Task: estimate the DFT-HSE06 result for rhombohedral NaPS2 (No. 160).
Answer: volume 18.4 Å³ per atom

Q: What does LAK give for L1₂-ordered Pt3Ag (under uniaxial strain of +1% in the [110] direction)?
A: The volume is 16.7 Å³ per atom.
Measurements on unstrained Pt3Ag (Pm-3m) find a volume of 14.83 Å³/atom (diffraction).